DFT results

At the GGA-PBEsol level, Al₆Ni₉Si₁₀ (Imm2) shows a volume of 13 Å³ per atom.
At the HSE level, KSiH₃S (C2/m) shows a volume of 21 Å³ per atom.
At the r²SCAN level, Sn₁₂GdSr₂KO₁₆ (P3) shows a volume of 19 Å³ per atom.
According to r²SCAN, In₁₀Nb₃Ti (Amm2) has a volume of 22 Å³ per atom.
According to r²SCAN+rVV10, GaInS₃ (Pnnm) has a volume of 22 Å³ per atom.
According to r²SCAN+rVV10, CsIr4GaAl2Ge (P4/nmm) has a volume of 18 Å³ per atom.
According to r²SCAN, Ti₃Y₂O₉ (Pnma) has a volume of 12 Å³ per atom.
At the r²SCAN level, A15 V₃Ge shows a volume of 13 Å³ per atom. Experimentally, it has a volume of 13.55 Å³/atom (diffraction).